First-principles data

## C₄H₁₂I₄N₂ in #2, under 6 GPa pressure
DD-r2SCANH results
computed direct band gap: 3.087 eV

## orthophosphoric acid in #8, under 1 GPa pressure
r2SCAN+D3(BJ) results
remark: doubtful
hole effective mass (harmonic mean over directions): 2.883 m_e

## gamma''-NbNi3 in I4/mmm, +1% uniaxial strain along [001]
r2SCAN results
atomic volume: 12.1 Å^3/atom
expt.: unstrained NbNi3 (I4/mmm): volume = 12.14 Å³/atom (diffraction)

## Rb2GeBr2I2 in I4/mmm
PET-OMAD-S (machine-learned potential) results
ΔH_f: -1.27 eV atom⁻¹

## MgVCo₄Ga₂ in #123
PBEsol results
magnetic moment: 0.11 Bohr magnetons per atom

## K₃Na₂AuO₂Te in #115
r2SCAN results
atomic volume: 26.8 Å^3/atom

## Ba3SrNb2O9 in P63/mmc, +3% biaxial strain in the (0001) plane, other dimensions held
r2SCAN results
energy relative to the unstrained structure: 18.66 meV/atom
average in-plane stress (σ_xx + σ_yy)/2 (tensile > 0): 5.988 GPa

## UPdSb₂ in #129
HSE12s results
magnetic moment: 0.00 Bohr magnetons per atom

## LaScCu₂O₄ in #164
PBEsol results
remark: doubtful
hole effective mass (harmonic mean over directions): 1.481 m_e

## C₁₀H₂Cl₂O₂S₂ in #14, under 6 GPa pressure
N12-SX results
computed bandgap: 0.93 eV

## La₂RhIn₄Si₂ in #139
r2SCAN results
ΔH_f: -0.58 eV atom⁻¹

## Fe₇Ni in #47, -1.5% (001) biaxial strain
r2SCAN results
magnetic moment: 2.46 Bohr magnetons per atom

## Ti₂FeF₉ in #164
LDA results
atomic volume: 13.9 Å^3/atom

## TiNb₃Co₇Cu in #160
BEEF-vdW results
average DOS within approximately ±0.4 eV of the Fermi level: 1.429 states/eV per atom

## U₂Ir₂In in #127
HSE06 results
remark: doubtful: it includes the strain energy of another functional's geometry
ΔH_f: -0.80 eV atom⁻¹

## tetragonal strontium zirconium oxide, under 6 GPa pressure
LDA results
electron band mass: 0.71 m_e

## CaGe4O9 in C2
PBEsol results
remark: doubtful
hole effective mass (harmonic mean over directions): 3.906 m_e

## fluorite-type stannic oxide
vdW-DF-cx results
remark: doubtful: it includes the strain energy of another functional's geometry
relative energy E_rel (reference: Pbcn structure): 189.4 meV/atom

## TiSi₂O₆ in #5
r2SCAN results
atomic volume: 14.3 Å^3/atom

## ReIr₃ in #194
PBEsol+SOC results
remark: doubtful
average DOS within approximately ±0.2 eV of the Fermi level: 0.829 states/eV per atom

## Mn₅Ga₂Ge in #119, +2% (001) biaxial strain
HSE12s results
remark: not the ground state
magnetic moment: 0.00 Bohr magnetons per atom

## MnCoLiAu₆ in #8
SevenNet-0 (machine-learned potential) results
arithmetic mean of the Voigt and Reuss shear moduli: 18.71 GPa
Young's modulus (Voigt–Reuss–Hill average): 53.33 GPa
Poisson's ratio from the Hill-averaged bulk and shear moduli: 0.425
polycrystalline longitudinal sound velocity: 3.145 km/s
transverse wave speed c_T in a polycrystalline solid: 1.135 km/s
Debye temperature derived from elastic moduli: 150.6 K

## Sc2MnRh3 in P-3m1
PBEsol results
atomic volume: 15.2 Å^3/atom

## Pb₂CdSeTe₂ in #139
PET-OMat-S (machine-learned potential) results
arithmetic mean of the Voigt and Reuss shear moduli: 19.23 GPa
Young's modulus (Voigt–Reuss–Hill average): 48.60 GPa
elastic tensor component C11: 51.38 GPa
elastic tensor component C12: 31.31 GPa
elastic tensor component C13: 13.75 GPa
elastic tensor component C33: 89.74 GPa

## C₁₆H₂₂Br₆F₂N₂Sn in #2
rVV10 results
unit-cell parameter a: 7.239 Å
b: 8.117 Å
lattice constant c: 11.04 Å
density: 2.424 g/cc
avg. NN distance r_NN: 1.336 Å

## Co₃PtCu₄ in #10, +0.8% (001) biaxial strain
r2SCAN results
magnetic moment: 0.73 Bohr magnetons per atom

## sulphur in #12, under 6 GPa pressure
rev-vdW-DF2 results
atomic volume: 18.6 Å^3/atom
expt.: S (Fddd) at ambient pressure: volume = 25.76 Å³/atom (298 K, diffraction)

## Mn₃Co₄Ga in #123
RPA@PBEsol results
remark: doubtful: it includes the strain energy of another functional's geometry
ΔH_f: -0.10 eV atom⁻¹

## Mn₃NP in #63, treated as non-magnetic
r2SCAN+rVV10 results
average DOS within approximately ±0.4 eV of the Fermi level: 1.239 states/eV per atom
E − E_FM (FM-initialized reference): 613.5 meV per Mn atom

## HfTaTi₂O₈ in #12, +1.5% (001) biaxial strain
PBEsol results
computed bandgap: 0.00 eV

## V₇Ni in #139
PBEsol results
atomic volume: 12.6 Å^3/atom

## Cd4HgSTe4 in R3m
GW (G0W0@r2SCAN) results
computed direct band gap: 0.656 eV